Computed values

CrTe2 [Pnnm], biaxial ε∥ = +0.5%, (001) plane
functional: OFR2
remark: not the ground state
calculated bandgap energy: 0.0 eV

CsAlS2 [C2/c], -1.5% axial strain in the [010] direction
functional: GW (G0W0 from HSE06)
calculated bandgap energy: 5.7 eV

VPt7 [Fm-3m], P = 4 GPa
functional: DFT (LDA)
calculated bandgap energy: 0.0 eV

MgLa2GeO6 [R-3]
functional: DD-PBE0
calculated bandgap energy: 6.5 eV

MnFeCo2Ni6 [P21/m]
functional: DFT (r2SCAN)
calculated bandgap energy: 0.0 eV

Fe3PdTe8 [C2/m]
functional: PBEsol+DMFT
calculated bandgap energy: 0.0 eV

C28H26N4S4 [P-1], P = 4.5 GPa
functional: HSE06+D3(BJ)
remark: doubtful: the cell isn't fully relaxed
calculated bandgap energy: 1.1 eV

MgGeO3 [P21/m], +1.5% axial strain in the [010] direction
functional: HSE06+D3
calculated bandgap energy: 5.1 eV
expt.: unstrained MgGeO3 (Pbca): optical gap = 5.68 eV (polycrystal, 295 K, diffuse reflectance)